DFT results

When unstrained CuAlO2 (P63/mmc) is measured, the volume is 9.99 Å³/atom (diffraction). With GGA-PBEsol, we obtain for 2H-CuAlO2 in P63/mmc (-2% biaxial strain in the (11-20) plane) a volume per atom of 9.8 Å^3/atom.

Calculations on B1 AlN (biaxial ε∥ = -2.4%, (001) plane) with WC yield a strain energy of 16.58 meV per atom and an average of the two in-plane principal stresses (tension taken as positive) of -14.06 GPa.

With r²SCAN, we obtain for Ti4TaWAl6 in C2/m a cell length a of 7.941 Å, a length of lattice vector b of 8.163 Å, a lattice parameter c of 6.206 Å, a density of 6.257 g cm⁻³, an average nearest-neighbor distance of 2.771 Å and a β angle of the conventional unit cell of 108.7 °.

With r²SCAN, we obtain for Li4SrAs2 in R-3m a formation energy from the elements of -1.01 eV/atom.

With HSE, we obtain for hexagonal Hf2ScN in P63/mmc, no. 194 (uniaxial strain ∥ [11-20]: +2.4%, transverse dimensions constant) a DOS within ~0.2 eV of EF of 0.511 states/eV per atom, a strain energy of 8.295 meV per atom and a uniaxial stress (tension positive) of 6.166 GPa.

With r²SCAN, we obtain for orthorhombic TiRuGa in Imma, no. 74 a volume per atom of 15.1 Å^3/atom.

Calculations on orthorhombic TiMoCu2 in Imm2, no. 44 with r²SCAN+D3(BJ)-ATM yield a DOS within ~0.2 eV of EF of 1.015 states/eV per atom and a Fermi velocity averaged over the Fermi surface of 2.013 10⁵ m/s.

Calculations on orthorhombic HfZr2Pt3Sn3 in Amm2, no. 38 with GGA-PBEsol yield a DOS within ~0.2 eV of EF of 0.524 states/eV per atom.

As measured, unstrained SrFeO3 (perovskite, Pm-3m) has a density of 5.488 g/cm³ (from unit-cell volume). Calculations on cubic perovskite SrFeO3 (biaxial ε∥ = -1.5%, (110) plane) with r²SCAN yield a density of 5.799 g cm⁻³, an average nearest-neighbor distance of 2.050 Å, a shortest O–neighbor distance in the first coordination shell of 1.885 Å, a maximum distance from O to its first-shell neighbors of 1.907 Å and a lattice strain Δd/d0 of the (110) planes of 0.772 %.

Experimentally, unstrained AgNCO (P21/m) has a highest zone-centre phonon of 2152 cm⁻¹ (powder, FT-IR absorption). With rVV10, we obtain for monoclinic AgNCO in P21/m, no. 11 (biaxial ε∥ = -1%, (001) plane) (remark: without LO-TO splitting) a highest Γ-point phonon frequency of 2162 cm^-1.

With PET-MAD-S 1.6 (machine-learned potential), we obtain for tetragonal Fr2NbOF5 in I4mm, no. 107 a softest optical mode frequency at q = 0 (negative if unstable) of 29.09 cm^-1.

Calculations on trigonal NbVW in P-3m1, no. 164 with HISS (remark: doubtful: it relaxed to a cell whose proportions differ from the given one's by over 8%) yield a computed band gap of 0.00 eV.